Calculated properties

PET-OMAD-S (machine-learned potential) run on Cd4BeSe2Te3 (space group Imm2) finished: formation energy per atom = -0.42 eV atom⁻¹
r2SCAN run on delta′-Ti2N (space group I41/amd) finished: density of states N(E) averaged over approximately EF ± 0.2 eV = 0.425 states/eV per atom
PBEsol run on cubic perovskite RbZnF3, strained +0.75% in shear between [110] and [001] finished: energy relative to the unstrained structure = 0.090 meV atom⁻¹, shearing stress (τ) = 0.286 GPa
WC run on Ru2FePb (space group Fm-3m) finished: net magnetization = 1.05 μB/atom
r2SCAN run on CoNiIn2 (space group P4/mmm) finished: density of states N(E) averaged over approximately EF ± 0.2 eV = 0.432 states/eV per atom, Fermi velocity averaged over the Fermi surface = 6.097 10⁵ m/s, near-EF spin polarization = -21.81 %, largest local magnetic moment (spin contribution) = 1.262 Bohr magnetons
SevenNet-0 (machine-learned potential) run on TiCrCo2Sb2 (space group R3m) (remark: without LO-TO splitting) finished: maximum zone-center phonon frequency (no LO-TO splitting) = 201 cm^-1
PBEsol run on AgCuClBr (space group P3m1) finished: volume per atom = 23.3 Å³ per atom
PBEsol run on SnTe2 (space group I-42d) finished: volume per atom = 35.9 Å³ per atom
PBE run on CaF2 (space group Fm-3m) finished: volume per atom = 14.0 Å³ per atom; vs observed: volume 13.58 Å³/atom (diffraction)
PBE0 run on SnSi5C6 (space group P3m1) finished: computed band gap = 2.34 eV
PET-OMAD-S (machine-learned potential) run on ScAuGe (space group P63mc) finished: volume per atom = 18.2 Å³ per atom; vs observed: volume 18.34 Å³/atom (diffraction)
PBEsol run on MgHgZnO3 (space group P3m1) finished: D_calc = 8.483 g/cm³, mean nearest-neighbor separation = 2.171 Å, cell length a = 3.103 Å, lattice parameter c = 7.938 Å, mean distance d_avg of the 6 nearest atoms from the O site = 2.235 Å
vdW-DF2 run on TiOsP (space group P-62m), -1% biaxial strain in the (10-10) plane finished: energy relative to the unstrained structure = 3.070 meV atom⁻¹, mean in-plane stress σ∥ (positive = tensile) = -3.443 GPa
PET-OMat-S (machine-learned potential) run on Nb2TaVO8 (space group Cmm2) (remark: not the ground state) finished: volume per atom = 12.1 Å³ per atom
PBE run on Pb2SnO3 (space group P21/m), uniaxial strain ε = -3.6% along [100] finished: computed Eg (direct) = 1.905 eV
LDA run on h-BN (space group P63/mmc), -3% biaxial strain in the (0001) plane, other dimensions held finished: energy relative to the unstrained structure = 61.28 meV atom⁻¹, mean in-plane stress σ∥ (positive = tensile) = -40.93 GPa
PBEsol run on SiGe (space group Cm), at 0.5 GPa finished: maximum first-shell Ge–neighbour separation r_max = 2.454 Å, ΔV/V = -0.595 %
PBEsol run on W2MoO9 (space group Cmmm), -2% biaxial strain in the (001) plane (remark: doubtful: the gap is so narrow that the bands may be inverted) finished: direction-averaged hole mass mh (harmonic mean) = 1.844 m_0
PBE run on Ag3BO3 (space group R-3c), +0.75% biaxial strain in the (0001) plane (remark: doubtful) finished: direction-averaged hole mass mh (harmonic mean) = 3.017 m_0
PBE run on ordered Zr0.5Ti2.5N2O3 (space group Cm) finished: formation energy per atom = -2.35 eV atom⁻¹
PET-OMAD-S (machine-learned potential) run on ordered Zr0.5Ti0.5H (space group Pmmm), (010) biaxial strain, ε = -2% finished: volume per atom = 11.1 Å³ per atom
PBE run on ZnSiSb2 (space group R3m), lattice fixed to that of ZnSiBi2 finished: density of states N(E) averaged over approximately EF ± 0.2 eV = 0.262 states/eV per atom, Fermi velocity averaged over the Fermi surface = 4.040 10⁵ m/s
r2SCAN run on Ga2TeSe, sheet finished: electron effective mass = 0.17 m_0
PET-OMAD-S+D3(BJ) (machine-learned potential) run on cubic BaTiO3 finished: bulk modulus = 178 GPa; vs observed: bulk modulus 200 GPa (cubic perovskite)
rSCAN run on CoPd3Ge2Si2 (space group Pm), at a pressure of 3 GPa finished: density of states N(E) averaged over approximately EF ± 0.2 eV = 0.275 states/eV per atom
optB88-vdW run on Hf2Pd (space group I4/mmm) finished: Debye temperature ΘD from the average sound velocity = 257.9 K
MACE-MPA-0 (machine-learned potential) run on KScNb2O6 (space group Amm2) finished: lowest q = 0 optical phonon frequency ν_opt (minus sign if imaginary) = 42.73 cm^-1
MS2 run on PtPd3Ni2Si3 (space group Amm2), uniaxial strain ε = +2% along [100] finished: density of states N(E) averaged over approximately EF ± 0.2 eV = 0.215 states/eV per atom
r2SCAN run on naquite (FeSi), under uniaxial strain of +1.6% in the [111] direction, other dimensions fixed finished: computed Eg (direct) = 0.334 eV; vs observed: unstrained FeSi (P213): smallest direct gap 0.08 eV (single crystal, 4.2 K, infrared reflectivity and THz spectroscopy)
PBEsol run on Mg (space group Fm-3m) (remark: doubtful) finished: Fermi velocity averaged over the Fermi surface = 11.38 10⁵ m/s, energy difference ΔE with respect to the P63/mmc phase = -2.35 meV atom⁻¹
PBEsol run on ordered Ge0.8Si0.2 (space group Imma), (010) biaxial strain, ε = -3% finished: volume per atom = 21.2 Å³ per atom
PET-MAD-S 1.6 (machine-learned potential) run on GeSi2 (space group Cm), uniaxial strain ε = -2% along [100] finished: volume per atom = 20.8 Å³ per atom